When Zr2Cd (I4/mmm) is calculated with HSEsol, the volume is 21.8 A^3/atom.
We ran r2SCAN-L on YAgCu (I4mm) and found that its volume is 19.6 A^3/atom.
We ran PBEsol on CuS (P63mc) ((0001) biaxial strain, ε = +2.4%) and found that its volume is 17.2 A^3/atom. When unstrained CuS (P63/mmc) is measured, the volume is 17.01 Å³/atom (diffraction).
We ran r2SCAN+D4 on Ag2KPS4 (I-42m) and found that its volume is 22.2 A^3/atom. In experiments on it, the volume is 22.56 Å³/atom (diffraction).
We ran SG4 on Bi3In4Sb (P-43m) and found that its volume is 37.0 A^3/atom.
When Pd2PtTi (P4/mmm) is calculated with MACE-MPA-0 (machine-learned potential), the volume is 15.2 A^3/atom.
When BrCaF (F-43m) is calculated with PBEsol, the volume is 21.8 A^3/atom.
When Ag2LiNbS4 (P-42m) is calculated with vdW-DF3-opt1, the volume is 26.0 A^3/atom.